compound; space group; case; functional; theoretical energy band gap [eV]; experiment
Br₂Ni; R3̄m; freestanding sheet, layer count 2; HSE03; 3.00; Br2Ni (R-3m): band gap 3.4 eV (film, 1 layer, 6 K, constant-current STS)